Computed values

Calculations on Ba2MnReSb4 (I-4m2) (under uniaxial strain of -0.75% in the [110] direction) with PBE yield a mean transverse strain of 0.187 %.
Calculations on SnGeSi2O8 (P1) (under biaxial strain of +2.4% in the (001) plane, other dimensions fixed) with HSE06@PBE yield a calculated band gap of 5.04 eV.
Calculations on Ge3N4 (P31c) with PW91 (remark: doubtful: it includes the strain energy of another functional's geometry) yield a formation energy of 0.01 eV/atom. In the lab, Ge3N4 (phase not stated) shows a formation enthalpy of -0.099 eV/atom (298 K).
With GW (G0W0 from LDA), we obtain for tetragonal PbTiO3 (ε_biax = +1% in the (110) plane) a calculated smallest direct gap of 3.844 eV.
With PBE+D3(BJ), we obtain for Sn2W2S7Se (P3m1) a density of states within about 0.4 eV of the Fermi level of 0.174 states/eV per atom.
With MACE-MPA-0 (machine-learned potential), we obtain for Co3Fe (Pm-3m) a bulk modulus of 146 GPa.
With PBE, we obtain for SnGe2Se3 (C2/m) a shortest distance from Sn to its first shell of neighbours of 2.912 Å and a longest distance from Sn to its first shell of neighbours of 3.050 Å.
With LDA, we obtain for YScGaN3 (Imm2) (at 10 GPa) a hole mass (harmonic mean over directions) of 0.458 m_e.
Calculations on KLaHf2O6 (I-42m) with MACE-MPA-0 (machine-learned potential) yield a volume of 13.8 Å³/atom.
With PBEsol, we obtain for H4NF (P63mc) (remark: doubtful) a hole mass (harmonic mean over directions) of 5.533 m_e.
With PBEsol, we obtain for CaPbHf2O6 (P4/mmm) (on the lattice of SrPbHf2O6) (remark: doubtful) a mean electron effective mass of 0.46 m_e.
With PBE, we obtain for B2 MgAg (Pm-3m) a volume of 18.6 Å³/atom. Experiment gives MgAg (Pm-3m) a volume of 16.85 Å³/atom (diffraction).
Calculations on thortveitite-type Cd2V2O7 with HSE06 yield a calculated smallest direct gap of 4.189 eV.
Calculations on AgNa2N (P4/mmm) with LDA (remark: doubtful: it includes the strain energy of another functional's geometry) yield a formation energy of 0.12 eV/atom.
Calculations on Al2PAs (R3m) with r²SCAN+D3(BJ) (remark: doubtful: it includes the strain energy of another functional's geometry) yield an energy relative to the Cm structure of 1.09 meV/atom.
With r2SCAN, we obtain for LuYZrTa (Pmm2) (at 2 GPa) a longest distance from Zr to its first shell of neighbours of 3.534 Å and a change in volume of -2.451 %.
With PBE+D3(BJ), we obtain for 2H-WSe2 (P63/mmc) (+3% shear strain between [1-100] and [0001]) (remark: without LO-TO splitting) a highest zone-center phonon frequency of 306 cm-1. Measurements on unstrained WSe2 (P63/mmc) find a highest zone-centre phonon of 310 cm⁻¹ (resonant Raman scattering).
With LDA, we obtain for Pb3C2Ge (P3m1) (at 1 GPa) a density of states within about 0.4 eV of the Fermi level of 0.197 states/eV per atom.
With PBEsol, we obtain for Ga5Al3P4As4 (Cm) a formation energy of -0.41 eV/atom.
Calculations on Pb5SSeTe3 (I4mm) with BLYP yield a formation energy of -0.51 eV/atom.
With PET-OMat-S (machine-learned potential), we obtain for MnInAl (Fmmm) (ε_biax = -1.6% in the (010) plane) an energy relative to the unstrained cell of 6.495 meV/atom and a mean in-plane stress, positive in tension of -3.402 GPa.
With PET-OMAD-S (machine-learned potential), we obtain for δ-Ni2Al3 a volume of 13.5 Å³/atom.
With PBEsol, we obtain for LaLu5Al2O12 (Cm) (remark: doubtful) a hole mass (harmonic mean over directions) of 2.085 m_e.
Calculations on B1 ScN with PET-MAD-S 1.6 (machine-learned potential) (remark: without LO-TO splitting) yield a highest zone-center phonon frequency of 363 cm-1. Experimentally, ScN (Fm-3m) has a highest zone-centre phonon of 340.7 cm⁻¹ (film, spectroscopic ellipsometry).